First-principles data

| formula | space group | case | functional | remark | spin magnetic moment of Mn [Bohr magnetons] | experiment |
|---|---|---|---|---|---|---|
| thortveitite-type manganous pyrophosphate | C2/m | - | HSE06+D3 | D3 may have made this false | 4.24 | - |
| hauerite (manganese disulphide) | - | - | DFT-PBE | - | 3.93 | ordered moment 5 μB (pyrite, for Mn) |
| cubic Pd2MnSn | Fm-3m | - | r2SCAN+D4 | - | 4.19 | ordered moment 4.2 μB (for Mn) |
| monoclinic CuMnO2 | C2/m | - | DFT-PBEsol | - | 3.03 | ordered moment 3.03 μB (for Mn, 4 K, neutron powder diffraction) |
| pyrite-type manganese diselenide | - | at the r²SCAN equilibrium geometry | r2SCAN with its own U and V | - | 4.57 | ordered moment 5 μB (pyrite, for Mn) |
| L12-ordered Mn3Ir | - | - | r2SCAN+D3 | - | 3.69 | ordered moment 2.6 μB (L12 (AuCu3 type), for Mn) |
| cubic Cs2KMnF6 | Fm-3m | - | r2SCANh | - | 3.29 | - |
| MnIrSn | F-43m | - | r2SCAN+rVV10 | - | 3.88 | - |